Simulation summary

Crystal	Space group	System	Method	Remark	Result	measured
calcium thallium iodide CaTl2I4	C2/m, No. 12	-	DFT-PBEsol	-	low-frequency dielectric constant 12.4	-
ordered EuS0.25Se0.5Te0.25	Cmmm, No. 65	-	LDA+U+SOC	-	D(E) averaged from about 0.2 eV below to about 0.2 eV above EF 0.057 states/eV per atom; maximum local spin moment 6.697 Bohr magnetons; maximum absolute local orbital moment 0.028 Bohr magnetons	-
FrK3Br4	Cmmm	-	DFT-HSE06	-	atomic volume 41.1 A^3/atom	-
ordered Mg0.5Cd0.5O	R-3m, No. 166	-	MACE-MPA-0 (machine-learned potential)	-	E_form -1.95 eV/atom	-
Hf8Rh2AgAu intermetallic	I4/mmm, No. 139	biaxially strained by -1% in the (110) plane	PET-MAD-S 1.6 (machine-learned potential)	-	energy difference ΔE with respect to the unstrained lattice 1.619 meV atom⁻¹; half-trace of the in-plane stress tensor (compression negative) -1.384 GPa	-
niobium cadmium iodide NbCdI4	C2/m, No. 12	-	DFT (LDA)	-	D(E) averaged from about 0.2 eV below to about 0.2 eV above EF 0.748 states/eV per atom	-
SnGe4Se4Te	R3m	-1.5% biaxial strain in the (0001) plane	DFT-r2SCAN	-	energy difference ΔE with respect to the unstrained lattice 2.629 meV atom⁻¹; half-trace of the in-plane stress tensor (compression negative) -1.032 GPa	-
ordered LiBa0.5Ca0.5Sb	P-3m1, No. 164	-	r2SCAN+SOC	-	calculated minimum direct energy gap 0.989 eV	-
Cd2Zn4SeS5	P1, No. 1	-	DFT-PBEsol	-	low-frequency dielectric constant 9.6	-
strontium aluminum niobium oxide Sr2AlNbO6	I4/m, No. 87	uniaxial [110] strain of -2.4%	DFT-r2SCAN	doubtful; without LO-TO splitting	maximum zone-center phonon frequency (no LO-TO splitting) 871 cm-1	-
Cs4H4TeS3	Cm, No. 8	-	DFT-PBEsol	-	Debye characteristic temperature from elastic data 153.7 K	-
L11 AuCu	-	-	DFT-r2SCAN	-	D(E) averaged from about 0.2 eV below to about 0.2 eV above EF 0.290 states/eV per atom; mean magnitude of the group velocity on the Fermi surface 11.69 10⁵ m/s; relative total energy (I41/amd phase taken as zero) 62.27 meV atom⁻¹	-
Rh3Ga2Al intermetallic	P4/mmm, No. 123	-	DFT-PBEsol	-	D(E) averaged from about 0.2 eV below to about 0.2 eV above EF 0.389 states/eV per atom; Hill shear modulus 81.86 GPa; polycrystalline Young's modulus (Hill) 217.6 GPa; c11 299.5 GPa; c12 168.6 GPa; c13 169.7 GPa	-
wurtzite MgTe	P6_3mc, No. 186	-	AM05	-	atomic volume 33.8 A^3/atom	volume = 32.42 Å³/atom (diffraction)
Hf4CN3	Cmmm, No. 65	in the Ti4CN3 lattice	DFT-PBEsol	-	D(E) averaged from about 0.2 eV below to about 0.2 eV above EF 0.222 states/eV per atom	-
Ag2CdSiS3Se	Cm, No. 8	-	DFT-PBEsol	-	frequency of the lowest Γ-point optical mode (negative values denote imaginary frequencies) 33.99 cm-1	-
WAl2Cu intermetallic	P4/mmm, No. 123	-	SG4	-	atomic volume 14.1 A^3/atom	-
calcium cobalt silicide CaCo2Si2	I4/mmm, No. 139	biaxially strained by +2.4% in the (001) plane	WC	-	D(E) averaged from about 0.2 eV below to about 0.2 eV above EF 0.569 states/eV per atom	-
AlB3N3Sb	R3m, No. 160	-	LAK	-	D(E) averaged from about 0.2 eV below to about 0.2 eV above EF 0.144 states/eV per atom	-
ordered Zn0.75Cd0.25S0.25Se0.25Te0.5	Cm, No. 8	-	MACE-MPA-0 (machine-learned potential)	-	E_form -0.57 eV/atom	-
calcium tin telluride CaSnTe2	P4/mmm, No. 123	-	HISS	-	calculated band gap Eg 0.59 eV	-
Ti2Pt intermetallic	I4/mmm, No. 139	-	rev-vdW-DF2	-	Debye characteristic temperature from elastic data 357.2 K	-
magnesium copper sulfide MgCu2S2	P-3m1, No. 164	-	PET-OMAD-S (machine-learned potential)	-	E_form -0.66 eV/atom	-
PdTe3Se2	P2/m, No. 10	-	DFT-r2SCAN	-	average distance from Te to the nearest atom 2.762 angstrom; average distance from Se to the nearest atom 2.561 angstrom	-
W3MoS3Se5	P3m1	+2% biaxial strain in the (0001) plane	HSE06+D3(BJ)	-	calculated minimum direct energy gap 1.065 eV	-
TaPd2	I4/mmm	-	N12	-	E_form -0.40 eV/atom	-
CdLa3O	Pm-3m	+2% uniaxial strain along [110], other dimensions held	OFR2	doubtful	D(E) averaged from about 0.2 eV below to about 0.2 eV above EF 0.670 states/eV per atom	-
SiSSe	Ima2, No. 46	biaxially strained by +2% in the (010) plane	r2SCAN+D3(BJ)	without LO-TO splitting	maximum zone-center phonon frequency (no LO-TO splitting) 576 cm-1	-
ordered Ga0.25Al0.75As0.5Sb0.5	P-4m2, No. 115	in the GaAl3P2Sb2 lattice	DFT (LDA)	-	calculated band gap Eg 0.86 eV	-
Co3In2Ge	Cmmm	-	DFT-r2SCAN	-	frequency of the lowest Γ-point optical mode (negative values denote imaginary frequencies) 77.17 cm-1	-
NiSi	Immm	-	DFT-HSE06	doubtful: it relaxed to a cell whose proportions differ from the given one's by over 8%	frequency of the lowest Γ-point optical mode (negative values denote imaginary frequencies) 49.81 cm-1	-
Zr2ScAl9 intermetallic	P-3m1, No. 164	-	HSEsol	-	calculated band gap Eg 0.00 eV	-